Lattice constant a: theory against experiment

hexagonal RbMgF3
- calculated, GGA-PBEsol: 5.828 Å
- experiment: 5.857 Å (6L hexagonal perovskite)

ScSn2 (I41/amd)
- calculated, GGA-PBE: 4.279 Å
- experiment: 4.233 Å (293 K)

GdSF (P4/nmm)
- calculated, GGA-PBEsol: 3.791 Å
- experiment: 3.83 Å (PbFCl type, X-ray powder diffraction)
- experiment: 3.83 Å (diffraction)

Zr3Fe3C (Fd-3m)
- calculated, GGA-PBE: 11.91 Å
- experiment: 11.9 Å (eta (filled Ti2Ni type))

layered perovskite Rb2MnF4
- calculated, HSE: 4.259 Å
- calculated, GGA-PBEsol: 4.213 Å
- calculated, r²SCAN: 4.228 Å
- experiment: 4.2 Å (single crystal, neutron scattering)
- experiment: 4.25 Å (tetragonal, X-ray powder diffraction)
- experiment: 4.23 Å (K2NiF4 type, single crystal, 300 K, X-ray diffraction)
- experiment: 4.229 Å (K2NiF4 type, single crystal, 300 K, X-ray diffraction)

Tb3Co11B4 (P6/mmm)
- calculated, GGA-PBE: 5.038 Å
- experiment: 5.058 Å (Ce3Co11B4 type, 298 K)

Ba3CrO5 (I4/mcm)
- calculated, r²SCAN: 7.284 Å
- calculated, PBE+U: 7.354 Å
- experiment: 7.303 Å (Guinier powder XRD)

YbCdSn (P-62m)
- calculated, r²SCAN: 7.595 Å
- experiment: 7.594 Å (hexagonal, 300 K, powder XRD)